Simulation summary

With mBJ, we obtain for Bi2O6PbSn [R32] (at 6 GPa) a hole conductivity effective mass (directional harmonic mean) of 0.453 m_0. With PBE, we obtain for Pd [Fm-3m] a N(E) within ~0.2 eV of E_F of 2.240 states/eV per atom, a ⟨v_F⟩ of 2.764 10⁵ m/s, a G_H of 44.38 GPa, a Hill-averaged Young's modulus of 122.4 GPa, an elastic stiffness c11 of 201.8 GPa and an elastic stiffness c12 of 151.9 GPa. When it is measured, the shear modulus is 43 GPa (polycrystal, coarse-grained, fully dense), the Young's modulus is 117 GPa (cold worked), the C11 is 227.1 GPa (single crystal, 300 K) and the C12 is 176.04 GPa (fcc, single crystal, 300 K, adiabatic). With B3LYP, we obtain for HfZr2TiO8 [P2] a theoretical minimum direct band gap of 4.780 eV. Calculations on S3W [P-42_1m] (at 1 GPa) with MACE-MPA-0+D3(BJ) (machine-learned potential) yield an average volume per atom of 25 Å3/atom. Calculations on MoTe4W [P-6m2] with rev-vdW-DF2 yield a cell parameter a of 3.535 Å, a lattice parameter c of 14.09 Å, a D_calc of 8.605 g/cc, a ⟨d_NN⟩ of 2.734 Å, a smallest first-neighbour distance of tungsten of 2.737 Å and a maximum distance from W to its first-shell neighbors of 2.737 Å. Calculations on Cs6I4O [R-3c] with PBEsol+D3(BJ) (remark: doubtful: it includes the strain energy of another functional's geometry) yield a formation enthalpy of -1.7 eV/atom. With optB86b-vdW, we obtain for WTeMoO9 [P-3m1] (P-3m1 order with 0% unlike pairs) (remark: doubtful: it includes the strain energy of another functional's geometry) a relative energy E_rel (reference: P3m1 ordering) of -0.678 meV atom⁻¹. With MACE-MPA-0 (machine-learned potential), we obtain for AlCuPt2 [P4/mmm] (+1.2% uniaxial strain along [001]) a lowest zone-center optical phonon frequency (negative if imaginary) of 97.48 cm-1. Calculations on HfTiSi2 [P21/m] with MACE-MPA-0 (machine-learned potential) yield a formation enthalpy of -0.8 eV/atom. With PET-MAD-S 1.6+D3(BJ) (machine-learned potential), we obtain for Ge3N4 [I-43d] an average volume per atom of 11 Å3/atom. Calculations on Cu2InAlO4 [R-3m] (+2% uniaxial strain along [0001]) with PBEsol (remark: doubtful) yield a uniaxial stress (+ tensile, − compressive) of 7.568 GPa. Calculations on InSb3SeTe5 [Cm] with MACE-MPA-0+D3(BJ) (machine-learned potential) yield a formation enthalpy of -0.1 eV/atom.